Relaxed structures from a DFT study of Sr on Ta's site in LiTaO3 (R3c)

They can include metastable forms and reference structures, such as a clean host or a free molecule. Learned potentials proposed many of the starting structures, and made any amorphous part.

A periodic cell (Li16O48SrTa15, charge -3), relaxed in r2SCAN with forces of up to 0.17 eV/Å left:
80
Lattice="5.1374 -8.8982 0 -5.1374 -8.8982 0 -5.1374 -2.9661 -9.201" pbc="T T T"
Li -5.156 -11.823 -9.187
Li -2.589 -7.456 -9.187
Li -7.655 -7.417 -9.186
Li 0.002 -11.863 -8.996
Ta -5.138 -14.834 -8.479
Ta -7.707 -10.364 -8.481
Ta -2.583 -10.394 -8.479
Ta -5.116 -5.939 -8.481
O -4.223 -19.306 -7.689
O -1.719 -11.801 -7.681
O -4.325 -4.489 -7.686
O -4.147 -16.168 -7.532
O -1.66 -15.057 -7.527
O -6.788 -15.016 -7.533
O -4.469 -13.302 -7.538
O -6.678 -11.707 -7.525
O -4.237 -10.568 -7.524
O -7.033 -8.84 -7.528
O -1.929 -8.825 -7.532
O -4.138 -7.285 -7.522
Li -5.137 -8.896 -6.911
Li -2.514 -13.363 -6.847
Li -0.038 -8.937 -6.844
Li -2.573 -4.396 -6.841
Ta -2.604 -16.301 -6.172
Ta -5.125 -11.908 -6.174
Ta -2.539 -7.389 -6.171
Sr 0.006 -11.871 -6.025
O -3.583 -17.669 -5.241
O -3.347 -14.865 -5.201
O -1.177 -13.603 -5.164
O -6.001 -13.261 -5.199
O -3.455 -12.066 -5.237
O -5.734 -10.345 -5.209
O -0.908 -9.98 -5.165
O -3.576 -8.695 -5.202
O -6.09 -7.651 -5.205
O -0.926 -7.468 -5.194
O -3.231 -5.855 -5.244
O -3.043 -3.114 -5.159
Li -5.107 -6.001 -4.554
Li -2.633 -10.36 -4.545
Li -7.651 -10.322 -4.549
Li 0.002 -5.93 -4.444
Ta -2.522 -13.382 -3.894
Ta -5.138 -8.901 -3.897
Ta -0.046 -8.922 -3.894
Ta -2.562 -4.391 -3.892
O 0.893 -13.525 -2.963
O -1.884 -11.806 -2.962
O 0.998 -10.261 -2.958
O -1.649 -18.02 -2.938
O -4.245 -13.561 -2.938
O -4.116 -10.216 -2.937
O -4.503 -7.352 -2.944
O 0.659 -7.342 -2.936
O -1.546 -5.796 -2.937
O -1.627 -14.694 -2.788
O -1.637 -9.044 -2.793
O -1.865 -2.96 -2.789
Li 0.003 -11.865 -2.246
Li -2.536 -7.353 -2.214
Li 2.505 -7.417 -2.209
Li 0.042 -3.019 -2.211
Ta -0.004 -14.842 -1.581
Ta -2.569 -10.374 -1.58
Ta 2.578 -10.384 -1.579
Ta 0.002 -5.934 -1.634
O -3.571 -11.761 -0.702
O 1.882 -8.823 -0.701
O -3.442 -6.11 -0.7
O -0.974 -16.153 -0.609
O -0.627 -13.292 -0.619
O 1.559 -11.698 -0.613
O -0.921 -10.599 -0.611
O -3.225 -8.875 -0.612
O -1.005 -7.258 -0.648
O 1.646 -6.142 -0.643
O -0.64 -4.403 -0.645
O -0.935 -1.667 -0.604

A periodic cell (Li16O48SrTa15, charge -1, atomic moments summing to 1.7 μB), relaxed in r2SCAN with forces of up to 0.42 eV/Å left:
80
Lattice="5.1374 -8.8982 0 -5.1374 -8.8982 0 -5.1374 -2.9661 -9.201" pbc="T T T"
Li -5.145 -11.846 -9.152
Li -0.029 -11.837 -8.954
Ta -5.142 -14.833 -8.458
Ta -7.728 -10.402 -8.463
Ta -2.598 -10.406 -8.505
Ta -5.114 -5.901 -8.488
O -1.707 -11.788 -7.688
O -4.225 -19.336 -7.64
O -1.655 -15.072 -7.565
O -1.949 -8.819 -7.587
O -4.372 -4.474 -7.616
O -4.137 -16.151 -7.496
O -6.782 -15.028 -7.511
O -4.464 -13.299 -7.531
O -6.683 -11.712 -7.51
O -4.239 -10.585 -7.527
O -7.025 -8.858 -7.511
O -4.157 -7.291 -7.526
Li -2.542 -13.367 -6.911
Li -5.13 -8.94 -6.897
Li -0.031 -8.901 -6.912
Li -2.585 -4.398 -6.816
Ta -2.534 -16.364 -6.224
Ta -5.115 -11.905 -6.165
Ta -2.628 -7.427 -6.235
Sr -0.063 -11.838 -5.956
O -1.274 -13.708 -5.257
O -0.929 -9.793 -5.263
O -3.561 -17.624 -5.204
O -3.191 -14.799 -5.208
O -5.993 -13.274 -5.196
O -3.436 -12.046 -5.217
O -5.743 -10.359 -5.198
O -3.601 -8.727 -5.225
O -6.056 -7.662 -5.214
O -0.948 -7.606 -5.199
O -3.195 -5.897 -5.243
O -3.088 -3.152 -5.169
Li -7.646 -10.352 -4.568
Li -2.666 -10.319 -4.544
Li -5.086 -6.04 -4.529
Li 0.003 -5.925 -4.44
Ta -5.148 -8.917 -3.881
Ta -2.552 -4.395 -3.91
Ta -2.612 -13.342 -3.795
Ta 0.039 -8.845 -3.792
O 0.885 -13.552 -2.999
O -1.818 -11.779 -3.021
O 0.984 -10.284 -2.986
O 0.708 -7.294 -2.961
O -1.521 -5.818 -2.956
O -1.66 -18.032 -2.943
O -4.266 -13.52 -2.924
O -4.083 -10.215 -2.937
O -4.513 -7.362 -2.942
O -1.633 -14.635 -2.788
O -1.586 -9.038 -2.787
O -1.877 -2.968 -2.796
Li -2.552 -7.353 -2.251
Li 0.035 -11.891 -2.191
Li 2.557 -7.39 -2.194
Li 0.016 -2.968 -2.212
Ta 0.018 -14.841 -1.574
Ta -2.554 -10.361 -1.566
Ta 2.587 -10.399 -1.572
Ta -0.056 -5.924 -1.569
O -3.555 -11.753 -0.694
O 1.868 -8.831 -0.722
O -3.44 -6.122 -0.68
O 1.625 -6.137 -0.666
O -0.993 -16.149 -0.636
O -0.602 -13.287 -0.619
O 1.556 -11.694 -0.616
O -0.921 -10.604 -0.601
O -3.221 -8.877 -0.6
O -1.003 -7.273 -0.63
O -0.663 -4.394 -0.644
O -0.917 -1.663 -0.612
Li 2.576 -4.508 -0.018
Li -2.544 -4.432 -0.005

A periodic cell (Li16O48SrTa15, charge +1), relaxed in r2SCAN with forces of up to 0.16 eV/Å left:
80
Lattice="5.1374 -8.8982 0 -5.1374 -8.8982 0 -5.1374 -2.9661 -9.201" pbc="T T T"
Li -2.566 -7.429 -9.087
Li -0.018 -11.948 -8.926
Ta -7.772 -10.419 -8.512
Ta -2.463 -10.372 -8.45
Ta -5.077 -5.965 -8.526
Ta -5.141 -14.842 -8.425
O -4.363 -4.486 -7.693
O -1.633 -15.12 -7.623
O -1.671 -11.775 -7.576
O -6.622 -11.671 -7.613
O -6.944 -8.896 -7.552
O -4.168 -19.387 -7.526
O -6.797 -15.007 -7.49
O -4.195 -10.48 -7.492
O -1.907 -8.824 -7.477
O -4.092 -7.273 -7.521
O -4.125 -16.125 -7.432
O -4.521 -13.311 -7.411
Li -2.544 -13.419 -7.116
Li -7.668 -13.306 -7.105
Li -5.039 -8.816 -6.85
Li -0.04 -8.987 -6.771
Ta -2.459 -16.488 -6.335
Ta -5.038 -11.695 -6.304
Ta -2.56 -7.354 -6.131
Sr 0.051 -12.06 -5.883
O -2.812 -14.633 -5.324
O -1.544 -13.837 -5.306
O -6.493 -12.919 -5.309
O -2.662 -3.282 -5.328
O -3.534 -17.561 -5.2
O -5.752 -10.297 -5.206
O -0.785 -10.041 -5.17
O -3.553 -8.694 -5.171
O -6.026 -7.67 -5.236
O -0.928 -7.459 -5.165
O -3.309 -5.847 -5.167
O -3.568 -12.073 -5.14
Li -2.575 -10.303 -4.565
Li -2.46 -19.165 -4.466
Li -5.178 -6.11 -4.497
Li -0.109 -6.029 -4.269
Ta -5.118 -8.901 -3.862
Ta -0.039 -8.917 -3.893
Ta -2.684 -13.264 -3.681
Ta -2.654 -4.547 -3.679
O -4.39 -13.543 -2.997
O 0.728 -13.459 -3
O -1.832 -11.764 -2.965
O 1.032 -10.256 -2.981
O 0.674 -7.276 -2.956
O -1.642 -18.036 -2.921
O -4.102 -10.218 -2.922
O -4.549 -7.303 -2.925
O -1.596 -5.856 -2.913
O -1.696 -14.616 -2.762
O -1.621 -9.06 -2.792
O -1.983 -3.019 -2.786
Li 2.516 -7.435 -2.278
Li -2.576 -7.431 -2.225
Li -0.074 -2.975 -2.193
Li 0.005 -11.775 -2.126
Ta -2.574 -10.354 -1.559
Ta -0.041 -14.834 -1.532
Ta 2.554 -10.34 -1.546
Ta 0.044 -6.015 -1.517
O -3.547 -11.789 -0.729
O -1.012 -7.295 -0.66
O -3.474 -6.081 -0.664
O -0.63 -4.429 -0.685
O -0.965 -16.178 -0.582
O 1.522 -11.657 -0.572
O -0.947 -10.609 -0.574
O -3.262 -8.853 -0.608
O 1.879 -8.816 -0.63
O 1.678 -6.126 -0.597
O -0.936 -1.702 -0.638
O -0.631 -13.303 -0.549
Li -0.053 -8.897 -0.067
Li -2.498 -4.366 -0.084

A periodic cell (Li16O48SrTa15, charge +3), relaxed in r2SCAN with forces of up to 0.22 eV/Å left:
80
Lattice="5.1374 -8.8982 0 -5.1374 -8.8982 0 -5.1374 -2.9661 -9.201" pbc="T T T"
Li -5.162 -11.878 -9.083
Li -0.114 -11.7 -8.975
Ta -5.02 -6.042 -8.818
Ta -5.157 -14.807 -8.453
Ta -2.651 -10.39 -8.528
Ta -7.756 -10.394 -8.387
O -1.674 -11.704 -7.693
O -4.253 -19.385 -7.574
O -4.511 -13.248 -7.562
O -1.978 -8.792 -7.64
O -4.055 -16.076 -7.457
O -6.764 -15.052 -7.472
O -4.26 -10.558 -7.513
O -7.101 -8.791 -7.471
O -4.248 -7.309 -7.548
O -6.697 -11.693 -7.428
O -1.476 -14.789 -7.27
O -4.662 -4.655 -7.283
Li -5.206 -17.742 -7.211
Li -2.683 -13.2 -7.076
Li -5.227 -8.953 -6.854
Li -2.552 -4.395 -6.683
O -0.522 -14.118 -6.367
Ta -2.77 -7.448 -6.333
Ta -5.111 -11.882 -6.175
Ta -2.629 -16.392 -6.068
Sr -0.235 -11.648 -5.795
O -3.3 -12.11 -5.314
O -0.945 -9.431 -5.267
O -0.972 -7.942 -5.285
O -3.635 -8.731 -5.237
O -6.083 -7.648 -5.173
O -3.081 -5.955 -5.209
O -3.202 -3.227 -5.184
O -3.553 -17.675 -5.065
O -3.154 -14.76 -5.143
O -5.965 -13.222 -5.145
O -5.715 -10.379 -5.143
Li -7.602 -10.469 -4.532
Li -2.755 -10.315 -4.531
Li -4.964 -6.127 -4.469
Li -0.028 -5.916 -4.48
Ta -5.168 -8.895 -3.858
Ta -2.552 -4.391 -3.895
Ta -2.758 -13.33 -3.774
Ta 0.135 -8.856 -3.63
O -1.82 -11.746 -3.12
O -1.527 -14.553 -2.992
O 0.919 -13.563 -2.978
O -1.648 -18.03 -2.887
O 0.974 -10.335 -2.888
O -4.053 -10.197 -2.92
O -4.482 -7.355 -2.944
O 0.741 -7.246 -2.921
O -1.47 -5.821 -2.939
O -4.281 -13.398 -2.791
O -1.905 -2.919 -2.817
O -1.571 -8.977 -2.746
Li -5.183 -11.717 -2.586
Li -2.6 -7.3 -2.282
Li -2.491 -16.245 -2.216
Li -0.019 -11.953 -2.192
Ta 0.031 -14.841 -1.604
Ta -2.502 -10.274 -1.609
Ta 2.592 -10.397 -1.515
Ta -0.102 -5.992 -1.531
O -1.07 -16.093 -0.709
O 1.843 -8.827 -0.71
O -3.466 -6.202 -0.656
O 1.597 -6.073 -0.677
O -0.538 -13.286 -0.608
O -3.471 -11.782 -0.633
O -0.905 -10.635 -0.626
O -1.004 -7.291 -0.564
O -0.852 -1.664 -0.578
O 1.638 -11.691 -0.516
O -3.214 -8.951 -0.494
O -0.822 -4.431 -0.532
Li -2.413 -13.488 -0.082
Li 2.402 -13.442 -0.002

A periodic cell (Li16O48SrTa15, charge +3, atomic moments summing to 1.7 μB), relaxed in r2SCAN with forces of up to 0.29 eV/Å left:
80
Lattice="5.1374 -8.8982 0 -5.1374 -8.8982 0 -5.1374 -2.9661 -9.201" pbc="T T T"
Li -2.74 -16.369 -9.099
Li -5.183 -11.908 -9.094
Li -0.075 -11.711 -9.037
Ta -5.316 -6.109 -8.693
Ta -5.184 -14.828 -8.452
Ta -2.626 -10.419 -8.528
Ta -7.756 -10.406 -8.394
O -1.669 -11.75 -7.674
O -4.264 -19.401 -7.584
O -1.977 -8.817 -7.618
O -4.148 -16.119 -7.466
O -6.809 -15.05 -7.48
O -1.672 -15.025 -7.518
O -4.527 -13.273 -7.544
O -4.25 -10.568 -7.521
O -7.104 -8.831 -7.468
O -4.254 -7.284 -7.548
O -6.696 -11.691 -7.428
O -4.442 -4.579 -7.323
Li -5.182 -17.743 -7.25
Li -2.649 -13.354 -7.145
Li -5.238 -8.977 -6.824
Li -7.523 -13.321 -6.7
Ta -2.772 -7.478 -6.345
Ta -5.074 -11.858 -6.173
O -4.897 -4.942 -6.15
Ta -2.592 -16.325 -6.139
Sr -0.285 -11.498 -5.773
O -3.3 -12.06 -5.293
O -0.944 -9.334 -5.297
O -3.656 -8.75 -5.253
O -3.129 -14.697 -5.195
O -5.994 -13.201 -5.158
O -5.752 -10.363 -5.174
O -1.007 -7.864 -5.228
O -6.078 -7.62 -5.183
O -3.044 -5.996 -5.164
O -3.224 -3.28 -5.234
O -3.564 -17.597 -5.091
Li -7.644 -10.403 -4.569
Li 0.007 -5.919 -4.546
Li -2.74 -10.266 -4.434
Li -4.967 -6.125 -4.407
Ta -5.183 -8.899 -3.869
Ta -2.751 -13.321 -3.78
Ta -2.497 -4.447 -3.837
Ta 0.129 -8.842 -3.628
O -1.836 -11.753 -3.089
O -1.51 -14.552 -3.013
O 0.951 -13.556 -2.975
O 0.986 -10.355 -2.957
O -1.472 -5.873 -2.968
O -1.672 -18.04 -2.901
O -4.079 -10.187 -2.923
O -4.503 -7.363 -2.932
O 0.783 -7.235 -2.918
O -4.29 -13.429 -2.81
O -1.877 -2.942 -2.824
O -1.548 -9.039 -2.747
Li -5.136 -11.734 -2.371
Li -2.454 -16.259 -2.263
Li -2.605 -7.399 -2.269
Li -0.034 -11.924 -2.175
Ta 0.026 -14.827 -1.587
Ta -2.587 -10.354 -1.54
Ta 2.558 -10.406 -1.543
Ta -0.059 -6.037 -1.535
O -1.063 -16.11 -0.701
O 1.836 -8.835 -0.707
O -0.611 -13.292 -0.62
O -3.63 -11.712 -0.614
O 1.564 -11.694 -0.574
O -0.948 -10.634 -0.601
O -0.999 -7.305 -0.57
O -3.481 -6.164 -0.638
O 1.609 -6.077 -0.644
O -0.839 -4.466 -0.635
O -0.925 -1.647 -0.552
O -3.23 -8.903 -0.535
Li -2.537 -13.382 -0.078

A periodic cell (Li16O48SrTa15, charge -2, atomic moments summing to 0.9 μB), relaxed in r2SCAN with forces of up to 0.13 eV/Å left:
80
Lattice="5.1374 -8.8982 0 -5.1374 -8.8982 0 -5.1374 -2.9661 -9.201" pbc="T T T"
Li -5.133 -11.844 -9.167
Li -2.583 -7.457 -9.169
Li -0.031 -11.876 -8.969
Ta -5.139 -14.835 -8.472
Ta -7.735 -10.406 -8.464
Ta -2.582 -10.386 -8.483
Ta -5.096 -5.942 -8.501
O -1.713 -11.795 -7.689
O -4.346 -4.486 -7.677
O -4.225 -19.339 -7.629
O -1.654 -15.078 -7.578
O -4.136 -16.152 -7.509
O -6.788 -15.012 -7.535
O -4.47 -13.298 -7.534
O -6.685 -11.711 -7.506
O -4.232 -10.578 -7.517
O -7.019 -8.862 -7.52
O -1.928 -8.823 -7.533
O -4.126 -7.284 -7.532
Li -2.546 -13.372 -6.93
Li -5.095 -8.906 -6.903
Li -0.038 -8.935 -6.83
Li -2.587 -4.404 -6.834
Ta -2.531 -16.358 -6.234
Ta -5.116 -11.905 -6.169
Ta -2.537 -7.386 -6.173
Sr -0.052 -11.93 -5.981
O -1.299 -13.742 -5.256
O -3.238 -5.853 -5.253
O -3.565 -17.615 -5.234
O -3.2 -14.806 -5.208
O -5.998 -13.261 -5.188
O -3.445 -12.058 -5.214
O -5.732 -10.351 -5.2
O -0.875 -9.977 -5.165
O -3.564 -8.697 -5.202
O -6.052 -7.668 -5.225
O -0.915 -7.458 -5.202
O -3.069 -3.118 -5.167
Li -2.525 -19.221 -4.553
Li -2.627 -10.336 -4.575
Li -5.091 -6.051 -4.542
Li -0.009 -5.929 -4.441
Ta -5.128 -8.914 -3.89
Ta -0.043 -8.903 -3.895
Ta -2.563 -4.386 -3.902
Ta -2.613 -13.338 -3.789
O 0.865 -13.529 -3
O -1.833 -11.799 -2.982
O 1.007 -10.236 -2.962
O 0.667 -7.296 -2.961
O -1.64 -18.015 -2.94
O -4.274 -13.521 -2.932
O -4.092 -10.222 -2.94
O -4.514 -7.349 -2.941
O -1.554 -5.795 -2.924
O -1.647 -14.652 -2.784
O -1.631 -9.029 -2.79
O -1.884 -2.958 -2.795
Li 0.041 -11.851 -2.215
Li 2.506 -7.409 -2.217
Li -2.561 -7.348 -2.238
Li 0 -2.982 -2.186
Ta 0.004 -14.835 -1.579
Ta -2.556 -10.351 -1.574
Ta 2.576 -10.372 -1.581
Ta -0.04 -5.978 -1.598
O -3.552 -11.759 -0.715
O 1.881 -8.813 -0.704
O -3.451 -6.118 -0.676
O -0.636 -4.41 -0.658
O -0.981 -16.139 -0.616
O -0.615 -13.286 -0.615
O 1.551 -11.687 -0.621
O -0.919 -10.591 -0.609
O -3.235 -8.875 -0.596
O -1.012 -7.284 -0.627
O 1.632 -6.138 -0.646
O -0.924 -1.674 -0.625
Li -2.523 -4.429 -0.026

A periodic cell (Li16O48SrTa15, atomic moments summing to 0.9 μB), relaxed in r2SCAN with forces of up to 0.15 eV/Å left:
80
Lattice="5.1374 -8.8982 0 -5.1374 -8.8982 0 -5.1374 -2.9661 -9.201" pbc="T T T"
Li -5.156 -11.855 -9.162
Li -2.561 -7.446 -9.107
Li -0.047 -11.923 -8.928
Ta -7.777 -10.455 -8.485
Ta -5.068 -5.961 -8.523
Ta -5.144 -14.833 -8.437
Ta -2.54 -10.381 -8.448
O -4.369 -4.495 -7.666
O -1.636 -15.128 -7.63
O -1.679 -11.789 -7.639
O -4.2 -19.376 -7.547
O -4.12 -16.124 -7.451
O -6.795 -15.01 -7.508
O -4.485 -13.305 -7.472
O -6.665 -11.709 -7.541
O -4.214 -10.576 -7.478
O -6.946 -8.922 -7.537
O -1.923 -8.828 -7.498
O -4.105 -7.292 -7.534
Li -2.554 -13.421 -7.135
Li -7.707 -13.313 -6.878
Li -5.021 -8.893 -6.86
Li -0.057 -8.976 -6.787
Ta -2.455 -16.491 -6.345
Ta -5.111 -11.826 -6.191
Ta -2.557 -7.364 -6.148
Sr -0.062 -12.04 -5.905
O -2.827 -14.65 -5.315
O -1.555 -13.864 -5.325
O -2.942 -3.135 -5.26
O -3.546 -17.543 -5.207
O -6.16 -13.169 -5.19
O -5.745 -10.326 -5.187
O -0.809 -10.009 -5.167
O -3.559 -8.698 -5.186
O -6.025 -7.673 -5.238
O -0.932 -7.455 -5.175
O -3.289 -5.844 -5.218
O -3.503 -12.057 -5.144
Li -2.595 -10.292 -4.576
Li -2.499 -19.189 -4.494
Li -5.139 -6.095 -4.498
Li -0.159 -5.933 -4.337
Ta -5.121 -8.901 -3.866
Ta -0.039 -8.894 -3.893
Ta -2.578 -4.471 -3.786
Ta -2.669 -13.253 -3.684
O -4.343 -13.52 -2.95
O 0.802 -13.472 -3.035
O -1.809 -11.759 -2.955
O 1.028 -10.229 -2.976
O 0.669 -7.253 -2.972
O -1.636 -18.013 -2.92
O -4.091 -10.212 -2.924
O -4.532 -7.312 -2.934
O -1.591 -5.823 -2.908
O -1.665 -14.609 -2.786
O -1.624 -9.036 -2.786
O -1.943 -2.982 -2.788
Li 2.518 -7.411 -2.253
Li 0.048 -11.802 -2.156
Li -2.577 -7.388 -2.232
Li -0.055 -2.962 -2.18
Ta -2.556 -10.344 -1.559
Ta 2.563 -10.342 -1.558
Ta -0.02 -14.832 -1.546
Ta 0.005 -6.015 -1.533
O -3.541 -11.774 -0.723
O 1.877 -8.805 -0.661
O -3.468 -6.101 -0.654
O -0.633 -4.424 -0.685
O -0.986 -16.139 -0.597
O -0.615 -13.284 -0.583
O 1.533 -11.66 -0.598
O -0.933 -10.587 -0.576
O -3.269 -8.864 -0.596
O -1.016 -7.305 -0.635
O 1.651 -6.13 -0.607
O -0.931 -1.69 -0.63
Li -2.507 -4.376 -0.116

A periodic cell (Li16O48SrTa15, charge +2, atomic moments summing to 0.9 μB), relaxed in r2SCAN with forces of up to 0.50 eV/Å left:
80
Lattice="5.1374 -8.8982 0 -5.1374 -8.8982 0 -5.1374 -2.9661 -9.201" pbc="T T T"
Li -2.7 -16.348 -9.116
Li -5.176 -11.896 -9.097
Li -0.091 -11.701 -8.994
Ta -5.292 -6.075 -8.62
Ta -5.181 -14.831 -8.454
Ta -2.63 -10.402 -8.534
Ta -7.748 -10.41 -8.406
O -1.672 -11.718 -7.669
O -4.252 -19.391 -7.597
O -1.753 -15.052 -7.576
O -4.507 -13.28 -7.555
O -1.983 -8.796 -7.633
O -4.181 -16.145 -7.457
O -6.813 -15.038 -7.491
O -4.249 -10.568 -7.527
O -7.097 -8.84 -7.469
O -4.255 -7.31 -7.543
O -6.679 -11.702 -7.449
O -4.507 -4.548 -7.297
Li -5.206 -17.77 -7.219
Li -2.635 -13.326 -7.102
Li -5.226 -8.983 -6.819
Li -2.461 -4.387 -6.684
Ta -2.764 -7.448 -6.336
Ta -5.076 -11.88 -6.178
O -5.182 -5.085 -6.216
Ta -2.604 -16.34 -6.145
Sr -0.195 -11.589 -5.78
O -3.288 -12.074 -5.303
O -0.949 -9.396 -5.296
O -3.122 -14.707 -5.205
O -5.948 -13.225 -5.162
O -5.723 -10.369 -5.18
O -3.653 -8.73 -5.247
O -1.011 -7.914 -5.244
O -6.092 -7.637 -5.189
O -3.042 -5.963 -5.188
O -3.162 -3.213 -5.163
O -3.572 -17.618 -5.102
Li -7.616 -10.404 -4.577
Li -2.732 -10.277 -4.471
Li 0.001 -5.91 -4.486
Li -4.952 -6.118 -4.445
Ta -5.18 -8.9 -3.866
Ta -2.518 -4.378 -3.877
Ta -2.741 -13.326 -3.788
Ta 0.119 -8.849 -3.636
O -1.837 -11.757 -3.081
O -1.511 -14.559 -3.021
O 0.944 -13.557 -2.969
O -1.455 -5.843 -2.958
O -1.667 -18.035 -2.905
O 0.986 -10.344 -2.941
O -4.077 -10.195 -2.93
O -4.494 -7.362 -2.941
O 0.767 -7.247 -2.933
O -4.267 -13.422 -2.816
O -1.559 -9.038 -2.75
O -1.852 -2.934 -2.782
Li -5.126 -11.748 -2.304
Li -2.588 -7.366 -2.286
Li -2.473 -16.248 -2.237
Li -0.017 -11.925 -2.175
Ta 0.04 -14.821 -1.597
Ta -2.587 -10.359 -1.538
Ta 2.575 -10.403 -1.532
Ta -0.081 -6.009 -1.55
O -1.053 -16.102 -0.708
O 1.842 -8.832 -0.71
O 1.61 -6.087 -0.677
O -0.609 -13.286 -0.631
O -3.63 -11.705 -0.6
O 1.56 -11.696 -0.578
O -0.946 -10.632 -0.603
O -0.999 -7.296 -0.576
O -3.467 -6.155 -0.644
O -0.777 -4.431 -0.613
O -3.229 -8.901 -0.539
O -0.917 -1.639 -0.526
Li -2.533 -13.4 -0.08

A periodic cell (Li16O48SrTa15, charge +3), relaxed in r2SCAN with forces of up to 0.20 eV/Å left:
80
Lattice="5.1374 -8.8982 0 -5.1374 -8.8982 0 -5.1374 -2.9661 -9.201" pbc="T T T"
Li -0.006 -11.833 -8.953
Ta -7.757 -10.4 -8.539
Ta -2.522 -10.386 -8.533
Ta -5.146 -5.854 -8.536
Ta -5.144 -14.811 -8.42
O -4.195 -19.346 -7.599
O -1.653 -15.094 -7.624
O -6.64 -11.65 -7.624
O -1.686 -11.725 -7.598
O -4.236 -10.479 -7.554
O -6.982 -8.859 -7.56
O -1.982 -8.792 -7.631
O -4.202 -7.3 -7.56
O -4.402 -4.474 -7.583
O -4.137 -16.101 -7.404
O -6.763 -15.036 -7.41
O -4.523 -13.295 -7.409
Li -5.186 -17.762 -7.086
Li -2.555 -13.374 -7.085
Li -7.676 -13.295 -7.085
Li -5.144 -8.875 -6.87
Ta -2.476 -16.472 -6.314
Ta -5.038 -11.673 -6.315
Ta -2.775 -7.399 -6.316
Sr 0.001 -11.843 -5.906
O -2.798 -14.584 -5.337
O -1.522 -13.786 -5.328
O -6.499 -12.905 -5.336
O -0.929 -9.565 -5.326
O -0.98 -8.062 -5.335
O -2.692 -3.307 -5.333
O -3.521 -17.588 -5.167
O -3.552 -12.022 -5.163
O -5.769 -10.28 -5.229
O -3.619 -8.725 -5.233
O -6.042 -7.636 -5.23
O -3.207 -5.934 -5.169
Li -7.556 -10.312 -4.489
Li -2.693 -10.257 -4.502
Li -5.168 -6.065 -4.512
Li -0.024 -5.895 -4.305
Ta -5.144 -8.877 -3.869
Ta -2.654 -13.223 -3.706
Ta 0.133 -8.861 -3.706
Ta -2.632 -4.554 -3.701
O -4.367 -13.506 -3.013
O 0.748 -13.475 -3.046
O -1.794 -11.69 -3.035
O 1.03 -10.372 -3.036
O 0.736 -7.231 -3.022
O -1.522 -5.891 -3.013
O -1.665 -18.055 -2.94
O -4.067 -10.176 -2.942
O -4.547 -7.297 -2.946
O -1.679 -14.559 -2.776
O -1.512 -9.043 -2.775
O -1.957 -3.033 -2.787
Li -2.547 -16.27 -2.254
Li -2.567 -7.426 -2.261
Li -0.033 -2.93 -2.262
Li -0.006 -11.842 -2.108
Ta -0.02 -14.822 -1.555
Ta 2.575 -10.372 -1.551
Ta -2.572 -10.35 -1.558
Ta -0.004 -5.914 -1.521
O -3.549 -11.752 -0.704
O 1.843 -8.822 -0.707
O -1.006 -7.254 -0.686
O -3.452 -6.06 -0.704
O 1.657 -6.112 -0.684
O -0.665 -4.378 -0.684
O -0.991 -16.165 -0.641
O -0.598 -13.282 -0.565
O 1.542 -11.647 -0.558
O -0.951 -10.609 -0.557
O -3.247 -8.837 -0.636
O -0.913 -1.642 -0.634
Li -2.543 -13.391 -0.045
Li -0.077 -8.87 -0.047
Li -2.528 -4.374 -0.035

A periodic cell (Li16O48SrTa15, charge +1), relaxed in r2SCAN with forces of up to 0.18 eV/Å left:
80
Lattice="5.1374 -8.8982 0 -5.1374 -8.8982 0 -5.1374 -2.9661 -9.201" pbc="T T T"
Li -2.544 -7.456 -9.184
Li -5.154 -11.889 -9.058
Li -0.054 -11.947 -8.92
Ta -5.115 -6.007 -8.573
Ta -5.115 -14.869 -8.478
Ta -7.768 -10.484 -8.444
Ta -2.553 -10.453 -8.395
O -4.428 -4.517 -7.732
O -6.792 -15.098 -7.57
O -1.666 -15.128 -7.646
O -1.629 -11.807 -7.584
O -4.143 -7.328 -7.569
O -4.178 -19.415 -7.481
O -4.115 -16.166 -7.498
O -4.495 -13.344 -7.486
O -6.951 -8.955 -7.498
O -1.904 -8.871 -7.463
O -6.744 -11.779 -7.426
O -4.211 -10.662 -7.445
Li -7.701 -13.461 -7.332
Li -2.547 -13.4 -7.079
Li -5.054 -8.984 -6.846
Li -0.013 -9.023 -6.768
Ta -2.46 -16.47 -6.361
Ta -2.562 -7.467 -6.251
Ta -5.152 -11.951 -6.112
Sr 0.099 -12.081 -5.851
O -3.381 -5.802 -5.374
O -2.808 -14.643 -5.317
O -1.532 -13.856 -5.322
O -3.621 -17.459 -5.215
O -5.736 -10.382 -5.179
O -0.782 -10.055 -5.157
O -3.584 -8.711 -5.207
O -6.062 -7.729 -5.22
O -6.102 -13.321 -5.144
O -3.507 -12.098 -5.112
O -1.028 -7.434 -5.141
Li -2.47 -18.843 -4.57
Li -2.6 -10.351 -4.627
Li -0.11 -15.036 -4.442
Li -0.035 -5.969 -4.361
O -2.915 -2.84 -4.419
Ta -5.104 -8.951 -3.862
Ta -0.119 -8.874 -3.884
Ta -2.589 -4.799 -3.947
Ta -2.655 -13.273 -3.667
O -2.153 -2.94 -3.115
O 0.841 -13.632 -3.032
O -1.664 -18.033 -2.938
O -4.319 -13.556 -2.912
O -1.781 -11.786 -2.936
O -4.097 -10.267 -2.926
O 0.934 -10.123 -2.863
O -4.52 -7.386 -2.915
O 0.657 -7.257 -2.947
O -1.647 -14.658 -2.803
O -1.698 -9.032 -2.799
O -1.623 -5.902 -2.84
Li 2.534 -7.391 -2.269
Li 0.096 -11.908 -2.213
Li 0.015 -2.973 -2.207
Li -2.62 -7.452 -2.125
Ta -2.548 -10.371 -1.56
Ta 2.479 -10.286 -1.573
Ta -0.018 -14.892 -1.532
Ta 0.026 -6.066 -1.492
O -0.979 -1.8 -0.764
O -3.552 -11.799 -0.734
O 1.527 -11.708 -0.668
O -0.686 -4.447 -0.733
O -1.007 -16.19 -0.582
O -0.61 -13.318 -0.617
O -3.252 -8.905 -0.56
O 1.86 -8.827 -0.595
O -0.985 -7.349 -0.562
O -3.476 -6.176 -0.619
O 1.658 -6.154 -0.56
O -0.951 -10.592 -0.545
Li -2.552 -4.433 -0.164
